At the PET-OMat-S (machine-learned potential) level, the neutral vacancy in Nb (niobium) (#229) (32 atoms per supercell, pure elements as reference) shows a formation energy of 2.6 eV. In experiments on Nb (Im-3m), the vacancy formation energy is 2.65 eV (by positron annihilation). According to DFT (r2SCAN), a neutral F interstitial in RbNaH2O2 (Pm) (under +1% of biaxial strain in the (001) plane (on the ordered crystal's own axes), 36-atom cell, from the pure elements) (remark: doubtful: it includes the strain energy of another functional's geometry) has a formation energy of -2.0 eV.